At the PBE+U level, Fe$_{3}$Cr$_{3}$Na$_{4}$O$_{12}$ (space group No. 22) shows a volume of 11 Å³/atom.
At the DFT (PBE) level, TiMgO$_{3}$ (space group No. 140) shows a volume of 11 Å³/atom. In the lab, TiMgO3 (R-3) shows a volume of 10.25 Å³/atom (diffraction).
According to DFT-LDA, In$_{2}$Cd$_{3}$O$_{6}$ (space group No. 160) has an energy of formation of -1.6 eV/atom.
According to RPBE, a 2D sheet of SnNbS$_{4}$ has a density of states within about 0.2 eV of the Fermi level of 0.484 states/eV per atom.
According to r2SCAN meta-GGA, PdPt$_{3}$Si$_{4}$ (space group No. 6) (+3.6% biaxial strain in the (100) plane) has a density of states within about 0.2 eV of the Fermi level of 0.267 states/eV per atom.
At the PET-OMat-S (machine-learned potential) level, FeNiB (space group Ima2) (-1.2% uniaxial strain along [010]) shows a volume of 9 Å³/atom.
According to SevenNet-0 (machine-learned potential), ordered CuZnAs$_{0.25}$P$_{0.75}$ (space group No. 215) has an energy of formation of -0.1 eV/atom.
According to PET-OMat-S (machine-learned potential), ordered Rb$_{0.5}$Na$_{0.5}$H$_{2}$N (space group No. 6) (at 3 GPa) has a volume of 12 Å³/atom.
According to HSE06 hybrid DFT, a sheet of ScTe3 has a calculated band gap of 0.0 eV.
At the HSE06@PBE level, Zn$_{2}$MgO$_{3}$ (space group No. 36) shows a calculated band gap of 3.1 eV. Experiment gives Zn2MgO3 (alloy, P63mc) a band gap of 3.99 eV (film, optical transmission).
According to DFT (PBEsol), ordered Ge$_{0.5}$Si$_{0.5}$O$_{2}$ (space group No. 113) (remark: doubtful: it includes the strain energy of another functional's geometry) has an energy of formation of -2.2 eV/atom.
At the revTPSS level, Ga$_{2}$SbB$_{3}$N$_{6}$ (space group No. 156) shows a density of states within about 0.4 eV of the Fermi level of 0.137 states/eV per atom.
At the DFT (PBEsol) level, CuIn4 (space group I4/mmm) shows a density of states within about 0.2 eV of the Fermi level of 0.395 states/eV per atom.
At the SevenNet-l3i5 (machine-learned potential) level, B2 FeCo (-2% biaxial strain in the (001) plane) (remark: without LO-TO splitting) shows a top optical phonon of 186 cm-1.
At the DFT (PBE) level, WTiCN (space group No. 160) shows a density of states within about 0.2 eV of the Fermi level of 0.338 states/eV per atom and a mean Fermi velocity of 6.164 10⁵ m/s.
At the DFT (PBEsol) level, WS3 (space group P6/mmm) (at 1 GPa) shows a density of states within about 0.4 eV of the Fermi level of 0.520 states/eV per atom.
According to DFT (PBE), Sn$_{2}$ScKO$_{6}$ (space group No. 25) (+0.75% biaxial strain in the (010) plane) has a lattice constant a of 3.476 Å, a lattice constant b of 7.786 Å, a lattice constant c of 5.251 Å, a density of 4.878 g/cm³, a mean distance to the nearest neighbour of 2.102 Å and a shortest distance from Sn to its first shell of neighbours of 1.992 Å.
At the SevenNet-l3i5+D3(BJ) (machine-learned potential) level, AlCu$_{2}$ScO$_{4}$ (space group No. 164) (remark: without LO-TO splitting) shows a top optical phonon of 769 cm-1.
At the rev-vdW-DF2 level, CsGeClI$_{2}$ (space group No. 123) shows an elastic Debye temperature of 171.0 K.
According to PBE+D3, ordered Ge$_{1.5}$Si$_{1.5}$N$_{4}$ (space group No. 44) has a calculated band gap of 2.1 eV.
According to DFT (PBEsol), Zr3Nb3Ga2 (space group Pmm2) has a density of 7.848 g/cm³, a mean distance to the nearest neighbour of 2.689 Å, a lattice constant a of 5.220 Å, a lattice constant b of 5.342 Å, a lattice constant c of 5.250 Å and a mean distance from the Zr site to its 14 nearest neighbours of 3.065 Å.
At the DFT (PBE) level, ReMoSe$_{4}$ (space group No. 187) (on the lattice of MoReS4) shows a density of states within about 0.2 eV of the Fermi level of 0.452 states/eV per atom.
At the SevenNet-0 (machine-learned potential) level, ordered Mo$_{0.5}$W$_{0.5}$N (space group No. 156) shows an energy of formation of -0.4 eV/atom.
According to DFT (PBEsol), VTiO$_{4}$ (space group No. 119) (+2% biaxial strain in the (110) plane) has a density of states within about 0.2 eV of the Fermi level of 0.534 states/eV per atom, a spin polarisation near the Fermi level of 91.57 %, a largest spin moment on one atom of 0.756 μB, an energy relative to the unstrained cell of 5.454 meV/atom and a mean in-plane stress, positive in tension of 3.993 GPa.